{"compound": "SFMO", "space_group": "Fm-3m", "method": "DFT (PBEsol)", "net magnetic moment [μB/atom]": 0.40, "lab value": "Sr2FeMoO6 (tetragonal double perovskite, I4/m): saturation moment per atom 0.37 μB (polycrystal, 8.8% Fe/Mo antisite disorder, magnetisation curve)"}
{"compound": "CuLi2S4Sb", "space_group": "Pc", "system": "-1% biaxial strain in the (001) plane", "method": "PBEsol+D3(BJ)", "calculated band gap [eV]": 0.95}
{"compound": "Al2As7Ga5InSb", "space_group": "Pm", "method": "HSE06 hybrid DFT", "calculated smallest direct gap [eV]": 0.421}
{"compound": "CoNi", "space_group": "Pm-3m", "method": "SCAN+rVV10", "net magnetic moment [μB/atom]": 1.30, "lab value": "CoNi (alloy, Fm-3m): saturation moment per atom 1.235 μB (magnetic induction)"}
{"compound": "Ge3Si", "space_group": "P2_1/m", "system": "+2% biaxial strain in the (001) plane, other dimensions held", "method": "GFN1-xTB (tight binding)", "energy relative to the unstrained cell [meV/atom]": 9.544, "mean in-plane stress, positive in tension [GPa]": 3.040}
{"compound": "Li2MgSe4Sn", "space_group": "I-4", "method": "r2SCAN meta-GGA", "formation energy [eV/atom]": -1.11}
{"compound": "CaO12Sr3", "space_group": "C2", "method": "r2SCAN meta-GGA", "hole mass (harmonic mean over directions) [m_e]": 2.207}
{"compound": "AuNi4Ti", "space_group": "F-43m", "system": "at 5 GPa", "method": "WC", "density of states within about 0.2 eV of the Fermi level [states/eV per atom]": 0.640}
{"compound": "Ga2In2PSb3", "space_group": "P3m1", "method": "OFR2", "volume [Å³/atom]": 29.2}
{"compound": "EuRbSe2", "space_group": "R-3m", "method": "DFT (PBEsol)", "lattice constant a [Å]": 4.295, "lattice constant c [Å]": 23.45, "density [g/cm³]": 5.258, "mean distance to the nearest neighbour [Å]": 3.049}
{"compound": "NbO6Rb2Ta", "space_group": "Imm2", "system": "+2.25% shear strain between [010] and [100]", "method": "DFT (PBEsol)", "mean electron effective mass [m_e]": 0.48}
{"compound": "PtBr2", "space_group": "Pa-3", "system": "on the lattice of PdBr2", "method": "DFT-LDA", "density of states within about 0.4 eV of the Fermi level [states/eV per atom]": 0.490, "shear modulus (Hill average) [GPa]": 13.47, "Young's modulus (Hill average) [GPa]": 38.80, "elastic constant C11 [GPa]": 119.0, "elastic constant C12 [GPa]": 102.2, "elastic constant C44 [GPa]": 18.52}
{"compound": "C6H10N4O", "space_group": "P-1", "system": "at 1 GPa", "method": "HSE06+D3", "density [g/cm³]": 1.388, "mean distance to the nearest neighbour [Å]": 1.116, "shortest distance from N to its first shell of neighbours [Å]": 1.011, "longest distance from N to its first shell of neighbours [Å]": 1.163, "change in volume [%]": -12.00}
{"compound": "Mg2CdZnSe4", "space_group": "I-42m", "method": "DFT (PBEsol)", "formation energy [eV/atom]": -0.90}
{"compound": "MgO4Sr3", "space_group": "Pm-3m", "method": "HSE03", "calculated smallest direct gap [eV]": 3.217}
{"compound": "TiFe4Zn", "space_group": "F-43m", "method": "DFT (PBEsol)", "remark": "doubtful", "formation energy [eV/atom]": -0.19}
{"compound": "BiMn2Pd12Sb", "space_group": "I4/mmm", "system": "spins ferromagnetic", "method": "r2SCAN meta-GGA", "volume [Å³/atom]": 15.8}
{"compound": "Hf3Ni3Ge2Si", "space_group": "P-62m", "method": "vdW-DF-cx", "density of states within about 0.2 eV of the Fermi level [states/eV per atom]": 0.506}
{"compound": "AsFe3", "space_group": "P6_3/mmc", "system": "spins 120° order", "method": "WC", "density of states within about 0.2 eV of the Fermi level [states/eV per atom]": 1.475, "largest spin moment on one atom [μB]": 1.560, "energy relative to the parallel start [meV per Fe atom]": 157.0}
{"compound": "Fe6SiSn", "space_group": "R-3m", "method": "PBEsol+DMFT", "largest lasting moment of a d shell in the paramagnet [μB]": 2.324, "largest instantaneous moment of a d shell [μB]": 2.594}
{"compound": "BaMgZn2", "space_group": "R3m", "system": "+1% uniaxial strain along [0001]", "method": "DFT (PBEsol)", "volume [Å³/atom]": 26.6}
{"compound": "HfSe8W2", "space_group": "P-3m1", "method": "PET-OMAD-S+D3(BJ) (machine-learned potential)", "remark": "doubtful: it relaxed to a cell whose proportions differ from the given one's by over 8%; without LO-TO splitting", "highest zone-center phonon frequency [cm-1]": 335}
{"compound": "AgCuGeHgS4", "space_group": "I-4", "system": "-1% uniaxial strain along [100]", "method": "HSE06 hybrid DFT", "lattice constant c [Å]": 11.05, "density [g/cm³]": 5.505, "mean distance to the nearest neighbour [Å]": 2.328, "shortest distance from S to its first shell of neighbours [Å]": 2.235, "longest distance from S to its first shell of neighbours [Å]": 2.581, "mean transverse strain [%]": 0.392}
{"compound": "BaBiCuS3", "space_group": "P2_1/m", "system": "-0.75% uniaxial strain along [010]", "method": "GW (G0W0 from r2SCAN)", "calculated band gap [eV]": 1.55}